{"formula": "Mn₃Co₇(101) slab", "sg": "P4/mmm", "case": "t_film = 9.6 Å", "xc": "DFT (PBEsol)", "remark": "not the ground state; doubtful", "mean distance to the nearest neighbour [Å]": 2.379, "distance between the film's outermost nuclei [Å]": 9.019, "shortest distance between two atoms [Å]": 2.326}
{"formula": "ZnIn2S4", "case": "neutral Zn vacancy in a sheet, 28-atom cell", "xc": "r2SCAN meta-GGA", "remark": "doubtful", "work function [eV]": 7.13}
{"formula": "VPd₂Au₂(110) slab", "sg": "I4/mmm", "case": "t_film = 3.9 Å", "xc": "r2SCAN meta-GGA", "mean distance to the nearest neighbour [Å]": 2.617, "distance between the film's outermost nuclei [Å]": 2.047, "shortest distance between two atoms [Å]": 2.448}
{"formula": "WTeO6", "sg": "R-3", "xc": "HSE06 hybrid DFT", "calculated band gap [eV]": 3.36}
{"formula": "ordered Sc₂In₀.₅Al₀.₅(112̄0) slab", "sg": "P6̄m2", "case": "t_film = 9.8 Å", "xc": "r2SCAN meta-GGA", "mean distance to the nearest neighbour [Å]": 2.941, "distance between the film's outermost nuclei [Å]": 7.849, "shortest distance between two atoms [Å]": 2.836}
{"formula": "ordered AgIn₀.₅Ga₀.₅Te₂(100) slab", "sg": "I4̄2m", "case": "t_film = 12.5 Å", "xc": "HISS", "calculated smallest direct gap [eV]": 1.688, "measured": "AgIn0.5Ga0.5Te2 (alloy, I-42d): band gap = 1.14 eV (film, optical absorption)"}
{"formula": "WMo₂SSe₅", "sg": "Cm", "case": "2D form, 2 monolayers", "xc": "rev-vdW-DF2", "remark": "doubtful", "ionization energy [eV]": 5.54}
{"formula": "Hf2CoNiSi2", "sg": "R3m", "case": "Ge substituting for Si (next to 3 Co and 1 Ni), 1 in 8", "xc": "HSE06 hybrid DFT", "density of states within about 0.4 eV of the Fermi level [states/eV per atom]": 0.236, "spin polarisation near the Fermi level [%]": -60.05, "net spin moment of the cell [μB]": 3.995, "largest spin moment on one atom [μB]": 1.438}
{"formula": "CoGaGe", "sg": "P4/nmm", "case": "(100) surface, 7.8 Å film", "xc": "DFT-LDA", "net magnetic moment [μB/atom]": 0.00}
{"formula": "Te₂O₃F₂", "sg": "P1̄", "case": "2D form, 2 monolayers", "xc": "r²SCAN+D3(BJ)", "electron affinity [eV]": 3.54}
{"formula": "Zr₃Fe₂Ir(110) slab", "sg": "P4/mmm", "case": "t_film = 6.8 Å", "xc": "HSE06 hybrid DFT", "net magnetic moment [μB/atom]": 0.57}
{"formula": "Ca₄Zn₃In(100) slab", "sg": "I4/mmm", "case": "t_film = 13.0 Å", "xc": "HSE06 hybrid DFT", "remark": "doubtful: it includes the strain energy of another functional's geometry", "surface energy [J/m2]": 0.71}
{"formula": "MgCd₅S₂Se₄", "sg": "Cm", "xc": "DFT (PBEsol)", "formation energy [eV/atom]": -0.70}
{"formula": "Hf₂CrN₃(010) slab", "sg": "Immm", "case": "t_film = 8.9 Å", "xc": "N12", "remark": "doubtful: it includes the strain energy of another functional's geometry", "surface energy [J/m2]": 1.35}
{"formula": "LaCoPdP₂", "case": "film, in (110) orientation,, t_film ≈ 8 Å, surface ∥ parent {100}_tet, Fe replacing the outermost Co", "xc": "DFT (PBEsol)", "density of states within about 0.2 eV of the Fermi level [states/eV per atom]": 0.698, "spin polarisation near the Fermi level [%]": -22.36, "largest spin moment on one atom [μB]": 1.696}
{"formula": "Mg₂Pt₄AlSi₃", "sg": "P4̄m2", "case": "neutral vacant aluminum site, 40 atoms per supercell", "xc": "r2SCAN meta-GGA", "density of states within about 0.4 eV of the Fermi level [states/eV per atom]": 0.377}
{"formula": "LaFe₂", "sg": "Fd3̄m", "case": "neutral vacant lanthanum site, 24 atoms per supercell", "xc": "PBEsol+DMFT", "largest lasting moment of a d shell in the paramagnet [μB]": 1.799, "largest instantaneous moment of a d shell [μB]": 2.378}
{"formula": "Pd₆Se₇Cl", "sg": "Pm", "case": "near configuration", "xc": "HISS", "density of states within about 0.4 eV of the Fermi level [states/eV per atom]": 0.399}
{"formula": "RuIrCu₂Al₈", "sg": "P422", "xc": "MS1", "density of states within about 0.4 eV of the Fermi level [states/eV per atom]": 0.421}
{"formula": "diniobium carbide", "case": "film, in (010) orientation,, ca. 8 Å thick, outermost niobium exchanged for zirconium", "xc": "HSE06 hybrid DFT", "calculated band gap [eV]": 0.00}
{"formula": "InAl5N5As", "sg": "P3m1", "case": "neutral Al vacancy (site 4 of 5), 36-atom cell", "xc": "SCAN", "density of states within about 0.4 eV of the Fermi level [states/eV per atom]": 0.070}
{"formula": "CoNi₄Cu₅(100) slab", "sg": "C2/m", "case": "t_film = 12.4 Å", "xc": "r2SCAN meta-GGA", "surface energy [J/m2]": 2.14}
{"formula": "Sc₃Pt₂Au", "sg": "P4/mmm", "case": "neutral platinum on the gold site, 24 atoms per supercell", "xc": "r2SCAN meta-GGA", "mean outward shift of the defect site's first shell of neighbours [Å]": -0.042, "largest shift of a host atom [Å]": 0.043}
{"formula": "SrRuNiO₆(112̄0) slab", "sg": "P312", "case": "t_film = 7.5 Å", "xc": "DFT (PBEsol)", "largest spin moment on one atom [μB]": 1.726}
{"formula": "Ca₆Cu₁₄MgZn₂Ag", "sg": "R3m", "xc": "r2SCAN meta-GGA", "volume [Å³/atom]": 16.7}
{"formula": "MgZnIn", "case": "(11-20) film, about 9 Å thick, with Tl for the outermost In", "xc": "optB86b-vdW", "density of states within about 0.2 eV of the Fermi level [states/eV per atom]": 0.395}
{"formula": "In₅Al₂N₂P₅", "sg": "Imm2", "case": "neutral vacant aluminum site (next to 4 P), pure-element reservoirs, 28-atom supercell", "xc": "PET-OMat-S (machine-learned potential)", "formation energy [eV]": 4.12}
{"formula": "rhombohedral indium monoselenide", "case": "lithium at the indium position (site 2 of 2), 1 in every 14 substituted", "xc": "HSE06+D3(BJ)", "remark": "doubtful: the step to a band edge, which was taken from another method's bands, may not hold here", "calculated widest gap near the Fermi level [eV]": 0.243, "measured": "undoped InSe (γ, R3m): band gap = 1.29 eV"}
{"formula": "HgGeSe(112̄0) slab", "sg": "P3m1", "case": "t_film = 5.9 Å", "xc": "DFT (PBEsol)", "mean distance to the nearest neighbour [Å]": 2.656, "distance between the film's outermost nuclei [Å]": 4.753, "shortest distance between two atoms [Å]": 2.492}
{"formula": "Sc₃CoZn₂(110) slab", "sg": "P4/mmm", "case": "t_film = 9.0 Å", "xc": "DFT (PBEsol)", "net magnetic moment [μB/atom]": 0.00}
{"formula": "α-PbBiVO₅", "xc": "DD-RSH-CAM", "calculated widest gap near the Fermi level [eV]": 5.075, "calculated gap between filled and empty levels [eV]": 5.075}
{"formula": "Sr₃TaGa₂O₉", "sg": "P3̄m1", "xc": "optB88-vdW", "density of states within about 0.4 eV of the Fermi level [states/eV per atom]": 0.459}